crystal	symmetry	case	method	result	measured
Tl2BaCl4	I4/mmm	-	GGA-PBEsol	mean atomic volume 29.2 Å3/atom	-
rhombohedral bismuth oxyfluoride (BiOF)	R3̄m	-	HSE	calculated energy gap 4.23 eV	BiOF (P4/nmm): optical gap 3.67 eV (from a Tauc plot for an indirect gap, at an unstated temperature, by diffuse reflectance, on a powder)
orthorhombic CdCaBaSb₂	Cmc2₁	-	GGA-PBE	mass density 5.25 g/cm^3; energy relative to competing phases -42 meV/atom; E_coh 2.88 eV/atom	-
trigonal HgAsO₃	P3̄1m	-	r2SCAN+rVV10	mass density 6.91 g/cm^3; energy relative to competing phases -8 meV/atom; E_coh 3.56 eV/atom	-
orthorhombic VMnCuO₄	Cmcm	-	r²SCAN	maximum local moment m_max 4.10 μ_B; spontaneous magnetization 0.00 T; energy of the lowest non-ferromagnetic order relative to the ferromagnetic state -15 meV per magnetic atom	-
hexagonal magnesium chloride (MgCl₂)	P6̄2m	-	vdW-DF-cx	mass density 2.42 g/cm^3; energy relative to competing phases 272 meV/atom	MgCl2 (rhombohedral, R-3m): density 2.32 g/cm³
triclinic Fe₂MnCl₇	P1̄	transition: Curie	PBE force theorem	Curie-Weiss temperature Θ_CW from force-theorem exchange parameters -629 K	-
rhombohedral TiScC₂	R3̄m	-	r²SCAN	modulus of elasticity in shear 122 GPa; modulus of elasticity 307 GPa	-
monoclinic lithium dihydrogen phosphate (LiH₂PO₄)	P2/c	-	r2SCAN+D4	net magnetization 0.00 μ_B/atom	-
tetragonal ordered Ga₀.₅Al₀.₅F₂	P4/mbm	-	r2SCAN+rVV10	net magnetization 0.00 μ_B/atom	-
orthorhombic ZnPtMn	Pnma	-	r²SCAN	mass density 12.08 g/cm^3; energy relative to competing phases 23 meV/atom; E_coh 4.01 eV/atom; DOS at the Fermi level 0.25 per eV per atom	-
wolframite-type nickel molybdate	-	-	PBEsol+DMFT at 600 K, paramagnetic	largest instantaneous local magnetic moment along one axis from DMFT 1.88 μ_B; maximum persistent local magnetic moment along one axis in the paramagnetic state (DMFT) 1.8 μ_B; E_g (DMFT, paramagnetic) 2.4 eV	band gap 1.7 eV (polycrystal, 295 K, optical reflectance edge)